DFT results

MgAgGaSe3 in Cm; optPBE-vdW; volume: 26.5 Å³ per atom
ordered Ba0.5Sr0.5 in P-6m2; DFT (PBEsol); volume: 54.8 Å³ per atom
Ca3AuN in Pm-3m; hybrid DFT (HSE06); volume: 22.6 Å³ per atom; vs experiment: volume = 22.42 Å³/atom (diffraction)
SiO2 (silica) in Pna2_1; rigid-ion Morse (force field) (remark: doubtful); volume: 15.1 Å³ per atom; vs experiment: SiO2 (P3221): volume = 12.55 Å³/atom (diffraction)